DFT results

FeMo2 (11-20) (#164) (6.5-Å-thick slab) was studied in PBEsol, where its net magnetization equals 0.80 μB/atom.

Within LDA, a (110) film of Fe (about 8 Å thick, with Ru for the outermost Fe) is found to have a net magnetization of 1.29 μB/atom.

Within PBEsol, a (001) film of CoSi (about 9 Å thick, with Fe for the outermost Co) is found to have a net magnetization of 0.10 μB/atom.

A (10-10)-oriented slab of PtCrSb2 (ca. 7 Å thick, outermost antimony exchanged for bismuth) was studied in LDA, where its net magnetization equals 0.76 μB/atom.

A (100)-oriented slab of MoPt (~11 Å thick ({0001} of the parent hexagonal lattice), outermost Mo replaced by Co) was studied in LDA, where its net magnetization equals 0.36 μB/atom.

Within PBEsol, Heusler Co2MnGa (110) (8.0-Å-thick slab) is found to have a net magnetization of 1.08 μB/atom.

Within PBEsol, a (100) film of ThCo2As2 (about 8 Å thick (on the ordered crystal's own axes)) is found to have a net magnetization of 0.10 μB/atom.

Within LDA, the (110) surface of RuCoAl2 (P4/mmm) (4.1 Å film) is found to have a net magnetization of 0.22 μB/atom.

Al2MnCu (110) (#123) (8.0-Å-thick slab) was studied in optB88-vdW, where its net magnetization equals 0.65 μB/atom.

Within rev-vdW-DF2, a nanosheet of Ge2MnTe4 (#160) (1-layer-thick film) is found to have a net magnetization of 0.40 μB/atom.

Within AM05, hcp cobalt (#194) is found to have a net magnetization of 1.62 μB/atom. Measurements on it find a saturation moment per atom of 1.7 μB (0 K).

MnCoNi2 (110) (#47) (5.9-Å-thick slab) was studied in LDA (remark: not the ground state; doubtful), where its net magnetization equals 1.46 μB/atom.

manganese aluminum boride MAB phase (100) (8.6-Å-thick slab) was studied in PBEsol, where its net magnetization equals 0.51 μB/atom.

Within HSEsol, TiVO4 (#31) is found to have a net magnetization of 0.17 μB/atom.

A (0001)-oriented slab of Ir2Ni (thickness ≈ 13 Å, indexed as {111} in the underlying cubic cell, Ru substituted for the outermost Ir) was studied in RPBE (remark: doubtful), where its net magnetization equals 0.00 μB/atom.

Within LDA+U, MnZnOTe (11-20) (#156) (7.8-Å-thick slab) is found to have a net magnetization of 1.25 μB/atom.

Within rev-vdW-DF2, a sheet of 1T-CrTe2 (P-3m1) (1 layer) is found to have a net magnetization of 0.81 μB/atom.

The (100) face of CrNbO4 (chromium niobate) (#119) (7.7-Å-thick slab) was studied in PBEsol, where its net magnetization equals 0.50 μB/atom.

CrFe4 (#12) was studied in PBEsol, where its net magnetization equals 1.58 μB/atom.

Within LDA (VWN), FeCo3 (Pmmm) is found to have a net magnetization of 1.76 μB/atom.

CoPt (#10) was studied in r2SCAN, where its net magnetization equals 1.15 μB/atom. Experiment gives CoPt (P4/mmm) a saturation moment per atom of 1.2 μB (magnetization).

Fe2VN3 (#156) was studied in PBE, where its net magnetization equals 0.13 μB/atom.

CoNiTiSnO6 (#146) was studied in PBEsol, where its net magnetization equals 0.50 μB/atom.

Within PBE, a (001)-oriented slab of FeB (iron monoboride) (ca. 7 Å thick, outermost boron exchanged for gallium) is found to have a net magnetization of 0.72 μB/atom.

WCoIr (Imma) was studied in r2SCAN, where its net magnetization equals 0.54 μB/atom.

NiAs-type chromium antimonide (10-10) (13.7-Å-thick slab) was studied in LDA, where its net magnetization equals 1.41 μB/atom.

Within PBE, D03 Fe3Co (110) (#225) (4.0-Å-thick slab) is found to have a net magnetization of 2.51 μB/atom.

Within revPBE, the (110) surface of CoFe (Pm-3m) (3.9 Å film) is found to have a net magnetization of 2.29 μB/atom.

Fe2GeSi (100) (#4) (4.6-Å-thick slab) was studied in PBE, where its net magnetization equals 0.96 μB/atom.

Fe2Co3Al (#123) was studied in PBEsol, where its net magnetization equals 1.61 μB/atom.

Within r2SCAN, the (001) surface of VNbSe4 (P21/c) (11.5 Å film) is found to have a net magnetization of 0.26 μB/atom.

Within PBE, hcp nickel is found to have a net magnetization of 0.61 μB/atom. Experimentally, Ni (fcc, Fm-3m) has a saturation moment per atom of 0.61 μB.